| Formula | Symmetry | Case | experiment | Method | Remark | Result |
|---|---|---|---|---|---|---|
| Co3Mo | P-6m2, No. 187 | - | - | r²SCAN | - | total magnetic moment per atom 1.21 μB/atom |
| AuNCO | Cmcm | - | - | DFT-LDA | - | electron band mass 1.46 mₑ |
| O8Pb2Sn3 | C2/m, No. 12 | on the lattice of Ca2Sn3O8 | - | GGA-PBEsol | - | K0 158 GPa |
| ordered SnS1.2Te0.8 | P3m1, No. 156 | +1.6% biaxial strain in the (0001) plane | - | rev-vdW-DF2 | - | volume 26.5 Å3/atom |
| ZrSn2S4Se2 | Cm | - | - | DFT-LDA | doubtful: it includes the strain energy of another functional's geometry | heat of formation -0.77 eV atom⁻¹ |
| C5H8N4O4 | Cc, No. 9 | - | volume = 9.37 Å³/atom (100 K, diffraction) | optB88-vdW | - | volume 9.1 Å3/atom |
| Cu6Hf2TaAs6 | P-31m | - | - | optPBE-vdW | - | calculated energy band gap 0.00 eV |
| CoGdPbSi2 | Aem2, No. 39 | - | - | r²SCAN | - | DOS within ~0.4 eV of EF 0.373 states/eV per atom; electron spin polarization in an energy window around EF -0.26 %; largest local spin magnetic moment μ_spin 6.796 Bohr magnetons |
| dicalcium germanate (Ca2GeO4) | P2_1/c, No. 14 | - | - | HSE | - | calculated energy band gap 5.52 eV |
| Al6AsBi2Ti15 | Fmmm, No. 69 | - | - | GGA-PBEsol | without LO-TO splitting | maximum zone-center phonon frequency (no LO-TO splitting) 335 cm-1 |
| F6TaTl | R-3, No. 148 | - | - | HSE | doubtful: it relaxed to a cell whose proportions differ from the given one's by over 8% | calculated energy band gap 6.44 eV |
| Pb4SSe2Te | Cmme | - | - | r²SCAN | - | volume 30.2 Å3/atom |
| C5H5I3GaN | P21/c | - | - | DFT-LDA | - | calculated lowest direct bandgap 2.715 eV |
| Al4As3InSb2 | I-4m2, No. 119 | - | - | GGA-PBEsol | - | electron band mass 0.10 mₑ |
| Al6CoCu2Ru | P3m1, No. 156 | - | - | HSE12 | - | calculated energy band gap 0.00 eV |
| AgPt6Zr | P4/mmm, No. 123 | - | - | SCAN | doubtful: it includes the strain energy of another functional's geometry | heat of formation -0.63 eV atom⁻¹ |
| Y3PdNiCuSi3 | P-6 | +2.4% biaxial strain in the (0001) plane | - | r²SCAN+rVV10 | - | calculated energy band gap 0.00 eV |
| AgCu6Rh | Pmm2, No. 25 | - | - | PET-OMat-S (machine-learned potential) | - | volume 13.0 Å3/atom |
| C9H8INO2S | P-1, No. 2 | - | - | rVV10 | - | frequency of the lowest Γ-point optical mode (negative values denote imaginary frequencies) 37.96 cm-1 |
| lead zirconate titanate 50/50 (Pb2ZrTiO6) | P4/mmm, No. 123 | - | - | TM | - | optical transition energy (median) 5.450 eV |
| CoPtTi6 | I4/mmm, No. 139 | - | - | PET-OMat-S (machine-learned potential) | - | volume 15.8 Å3/atom |
| AgTa | P4/mmm, No. 123 | - | - | DFT-LDA | - | heat of formation 0.29 eV atom⁻¹ |
| Al5Cu3Pt2 | P4/mmm, No. 123 | - | - | HSE | - | DOS within ~0.2 eV of EF 0.203 states/eV per atom |
| Br2Li4O | I4/mmm, No. 139 | +2% biaxial strain in the (110) plane | - | GGA-PBEsol | - | electron band mass 0.41 mₑ |